We ran SevenNet-0 (machine-learned potential) on Cd substituting for In (site 2 of 4) in In3GaAs4 [Amm2] (1 in 12) and found that its substitutional energy is 0.12 eV.
When CaPt2GaSi [P4/nmm] is calculated with DFT-HSE06, the calculated band gap is 0.00 eV.
We ran optB88-vdW on a thin film exposing the (100) face of HfPt2Cu (film thickness ca. 8 Å, Miller indices {110} in the underlying tetragonal lattice, Ag substitution at the outermost Cu positions) and found that its DOS near EF (about ±0.2 eV) is 0.782 states/eV per atom.
We ran DFT (LDA) on Mo3VS2Se6 [Pm] (remark: doubtful: it includes the strain energy of another functional's geometry) and found that its heat of formation is -0.80 eV per atom.
When YTaN2 [P6_3/mmc] is calculated with PET-MAD-S 1.6 (machine-learned potential), the lowest optical-branch frequency at the BZ center (negative for an imaginary mode) is 96.95 cm-1.
We ran r²SCAN+rVV10 on a LaCoGe3(100) slab [I4mm] (6.5 Å thick film) and found that its surface energy per unit area is 1.28 J m-2.
We ran DFT-r2SCAN on a neutral Y-on-Au antisite defect in YRhAu2 [I4/mmm] (36-atom simulation cell) and found that its average outward relaxation of the first-neighbor shell around the defect is 0.032 Å and its maximum atomic displacement in the host lattice is 0.160 Å.
When a thin film exposing the (100) face of Mg4PdAl (≈10-Å-thick layer) is calculated with DFT-PBEsol, the unit-cell parameter a is 5.159 Å, the unit-cell parameter b is 6.721 Å, the mean nearest-neighbor separation is 2.685 Å and the thickness t measured between outermost atomic centres is 8.605 Å.
When HfSc3Zn2Al6 [R3m] is calculated with DFT-HSE06, the calculated band gap is 0.00 eV.
We ran vdW-DF2 on substitutional Bi on the Zn site in KZnB3O6 [P-1] (substituted fraction x = 1/4) (remark: doubtful: it includes the strain energy of another functional's geometry) and found that its substitutional energy is 2.61 eV.
Measurements on undoped YNbO4 (monoclinic fergusonite, C2/c) find a band gap of 4.55 eV (powder, UV-vis diffuse reflectance). When substitutional Ru on the Y site in monoclinic yttrium niobate (substituted fraction x = 1/4) is calculated with DFT-PBEsol (remark: doubtful), the calculated widest gap in the density of states around EF is 0.396 eV.
We ran DFT-HSE06 on an atomically thin sheet of ordered W0.5Mo0.5STe (remark: doubtful) and found that its conduction band minimum below the vacuum level is 3.07 eV.
We ran DFT-PBEsol on a neutral vacant O site in YCu7O12 [Im-3] (pure-element reservoirs, 40-atom supercell) and found that its formation energy E_f is 1.12 eV.
When N substituting for O in KLi3Ta4O12 [Im-3] (1 in 24) is calculated with DFT-HSE06 (remark: doubtful: it includes the strain energy of another functional's geometry), the substitutional energy is 5.45 eV.
When a ScZrRh2(110) slab [Fm-3m] (11.4 Å thick film) is calculated with DFT-r2SCAN, the DOS near EF (about ±0.2 eV) is 0.506 states/eV per atom.
When a neutral Y vacancy (site 2 of 3) in La3Y5S8 [R-3m] (32-atom cell, from the pure elements) is calculated with DFT-r2SCAN, the formation energy E_f is 1.15 eV.